| Crystal | Space group | System | Functional | Computed lowest direct bandgap [eV] | experiment |
|---|---|---|---|---|---|
| chalcopyrite AgInS2 | I-42d | (110) surface, 4.2 Å film | HSE06@PBE | 3.131 | bulk AgInS2 (chalcopyrite, I-42d): band gap 1.91 eV (300 K, direct, photoconductivity) |
| Al2NP | P3m1 | (11-20) surface, 6.9 Å film | HSE06+D3(BJ) | 2.403 | - |
| monoclinic CdMgS₄Zn₂ | Cm, No. 8 | - | DFT-HSE06 | 3.148 | - |
| cubic PtSSn | P2₁3, No. 198 | - | LAK | 1.316 | - |
| K2HgO2 | I4/mmm | (100) surface, 7.8 Å film | HSE06@PBE | 2.749 | - |
| AlAs | - | slab model of the (110) surface, thickness: approx. 14 Å | revPBE+D3 | 1.405 | - |
| monoclinic AlN₆Sc₅(100) surface | C2/m, No. 12 | 6.7 Å thick film | DFT-PBEsol | 0.409 | - |
| orthorhombic Ag₂Se | Cmcm, No. 63 | - | DFT (LDA) | 0.247 | Ag2Se (P212121): band gap 0.07 eV (approximate) |
| hexagonal Bi₂CdK₂Zn(11-20) surface | P-6m2, No. 187 | 7.2 Å thick film | DFT-r2SCAN | 0.499 | - |
| monoclinic GeN₂OSi(001) surface | P2₁, No. 4 | 9.6 Å thick film | HSE06@PBE | 4.409 | - |
| trigonal Al₃AsNP(11-20) surface | P3m1, No. 156 | 5.5 Å thick film | HSEsol | 1.429 | - |
| zinc blende OZn(110) surface | - | 6.4 Å thick film | DFT-PBEsol | 1.337 | bulk OZn (zinc blende, F-43m): band gap 3.27 eV |
| ZnSiN2 | R3m | (11-20) surface, 4.5 Å film | HSE06@PBE | 2.665 | - |
| Ga4PAs3 | Cm | (010) surface, 10.1 Å film | MS2 | 1.243 | Ga4PAs3 (alloy, F-43m): band gap 1.72 eV (film, photoluminescence) |
| trigonal Cd₂HgS₂Se(11-20) surface | P3m1, No. 156 | 6.3 Å thick film | DFT-HSE06 | 2.279 | - |
| Th2S3-type Ti2O3 | Pnma | (100) surface, 3.9 Å film | DFT-PBE | 0.555 | - |
| TiWO5 | Pmn21 | (100) surface, 9.5 Å film | HSE03 | 2.671 | - |
| tetragonal GeS2 | I-42d | - | rSCAN | 3.041 | - |
| rhombohedral Bi₂Se₃ | R-3m, No. 166 | nanosheet, 1-layer slab | DFT (LDA) | 1.210 | Bi2Se3 (tetradymite-type layered, R-3m): optical gap 0.82 eV (few layers, film, 2 layers, optical absorption) |
| rhombohedral AgClGaSb | R3m, No. 160 | - | DFT (LDA) | 0.389 | - |
| orthorhombic O₅Ta₂ | Cmmm, No. 65 | - | DFT-PBEsol | 2.686 | O5Ta2 (Amm2): band gap 4.0 eV (powder, diffuse reflectance) |
| InGaAlP3 | Cm | - | HSE06@PBE | 2.264 | - |
| SiGe | C2/c | (001) surface, 13.9 Å film, hydrogen-capped | HSE06@PBE | 1.564 | - |
| 2H-S₂Sn | - | nanosheet, 1-layer slab | LDA (VWN) | 1.668 | bulk S2Sn (CdI2 type (C6), P-3m1): smallest direct gap 2.88 eV (direct transition, optical absorption) |